First-principles data

HSE06 run on Nb3MoAl4 (space group I4mm) finished: density of states within about 0.4 eV of the Fermi level = 0.472 states/eV per atom, energy of mixing from MoAl and NbAl in the P4/nmm structure = 4.824 meV/atom
LDA run on cubic niobium-tin finished: formation energy = -0.22 eV/atom; vs measured: NbSn0.3333 (alloy, Pm-3n): formation enthalpy -21.59 kJ/mol (298 K, Knudsen effusion mass spectrometry at high temperature)
r2SCANh run on In4NPAs2 (space group No. 25), Sb(P) center, 1 in every 4 substituted finished: theoretical gap between filled and empty levels = 0.000 eV
PBEsol run on Pb3TeSeBr2 (space group No. 2) (remark: doubtful) finished: hole mass (harmonic mean over directions) = 0.467 m_e
rMS-RPBEl run on vanadium molybdenum germanide (VMo5Ge2) (space group No. 115), Ge(Mo)^0 center (next to 2 V), 32-atom simulation cell finished: density of states within about 0.4 eV of the Fermi level = 0.550 states/eV per atom
SOGGA run on hafnium titanium germanide (HfTi9Ge6) (space group No. 149), C(Ge) center, 1 in every 12 substituted finished: density of states within about 0.4 eV of the Fermi level = 0.758 states/eV per atom
HSE06 run on Ta7NbC8 (space group P2/m), Si substituting for C (site 4 of 4), 1 in 16 finished: density of states within about 0.4 eV of the Fermi level = 0.259 states/eV per atom
HSE06 run on Sc2Co3Ga (space group P63/mmc) finished: net magnetic moment = 0.65 μB/atom
r2SCAN+SOC run on Cu2CdSiS2Te2 (space group No. 5), Br(Te) center, 1 in every 8 substituted finished: theoretical widest gap near the Fermi level = 0.520 eV, theoretical gap between filled and empty levels = 0.000 eV
optB88-vdW run on YAg2Si2 (space group I4/mmm), neutral Si-on-Ag antisite, 25-atom cell finished: density of states within about 0.4 eV of the Fermi level = 0.303 states/eV per atom
SCAN0 run on SrTeV2O8 (space group No. 12) finished: median energy of the optical transitions = 7.945 eV
r2SCAN run on Ti12C3ON2 (space group No. 35) finished: elastic Debye temperature = 726.3 K
PET-OMAD-S (machine-learned potential) run on Y6AsN2S2 (space group No. 12), Sc(Y) center (site 1 of 2), 1 in every 24 substituted finished: substitution energy = 0.23 eV
LDA run on rubidium potassium hydride (Rb4KH5) (space group No. 166), (11-20) slab, t_film = 4.1 Å (remark: doubtful: it includes the strain energy of another functional's geometry) finished: surface energy = 0.30 J/m2
optB88-vdW run on strontium bismuth oxide (SrBi2O6) (space group No. 162), (11-20) slab, t_film = 5.6 Å finished: electron affinity = 6.49 eV
r2SCAN run on TaNb7N4 (space group P3m1) finished: density of states within about 0.4 eV of the Fermi level = 0.423 states/eV per atom
HSE06 run on WSeTe, Ga(W) center in a sheet, x_Ga = 6.25% (remark: doubtful) finished: work function = 4.87 eV
r2SCAN run on Ti2AgCu3 (space group P3m1) finished: density of states within about 0.4 eV of the Fermi level = 0.740 states/eV per atom
PBEsol run on Ti2Mo2Ru (space group I4/mmm), Zr substituting for Ti, 1 in 10 finished: density of states within about 0.4 eV of the Fermi level = 0.534 states/eV per atom
PBEsol run on Pt2Al (space group Pnma) finished: formation energy = -0.86 eV/atom; vs measured: Pt2Al (Pmma): formation enthalpy -264 kJ/mol (quoted from the de Boer 1988 and Pretorius 1991 compilations)
r2SCAN+SOC run on Sr-Ag compound Sr2Ag (space group No. 62), (001) slab, t_film = 11.1 Å finished: theoretical band gap = 0.00 eV
r2SCAN run on La6PtSe3S2 (space group No. 2) finished: density of states within about 0.4 eV of the Fermi level = 0.589 states/eV per atom
MS-B86bl run on indium gallium phosphide (In3Ga5P8) (space group No. 25), V(In)^0 center (site 2 of 2), 32-atom host supercell, chemical potentials taken from the elemental phases (remark: doubtful: it includes the strain energy of another functional's geometry) finished: formation energy = 3.59 eV
r2SCAN+SOC run on vanadium tungsten silicide (V6WSi) (space group No. 200), Hf(V) center, 1 in every 24 substituted finished: density of states within about 0.4 eV of the Fermi level = 0.912 states/eV per atom
r2SCAN+SOC run on Ag-Al compound AgAl (space group No. 42), Cu(Ag) center (site 2 of 4), 1 in every 12 substituted finished: substitution energy = -0.13 eV
HSE12s run on Rh2O3(II)-type alumina, P(Al) center, 1 in every 16 substituted finished: theoretical widest gap near the Fermi level = 5.451 eV, theoretical gap between filled and empty levels = 5.451 eV; vs measured: undoped Al2O3 (sapphire, R-3c): band gap 9.25 eV
PBEsol run on InAlPo2 (space group No. 140) finished: volume = 30.7 Å³/atom
r2SCAN+SOC run on La-Pd-Sn compound La4Pd2Sn5 (space group No. 12), (110) slab, t_film = 12.9 Å finished: theoretical band gap = 0.00 eV
HSE06+D3 run on SbH4I (space group No. 129) finished: volume = 17.7 Å³/atom
PBEsol+DMFT run on chromium ruthenium silicide (CrRu5Si4) (space group No. 123), (101) slab, t_film = 8.5 Å (remark: not the ground state) finished: largest lasting moment of a d shell in the paramagnet = 3.509 μB, largest instantaneous moment of a d shell = 3.761 μB
PBEsol run on Ba2Zn2O2SeTe (space group No. 156), (11-20) slab, t_film = 6.3 Å finished: ionization energy = 4.41 eV
HSE06 run on cadmium mercury zinc sulfide (CdHg2ZnS4) (space group No. 160), Al(Zn) center, 1 in every 4 substituted finished: theoretical widest gap near the Fermi level = 1.029 eV, theoretical gap between filled and empty levels = 0.000 eV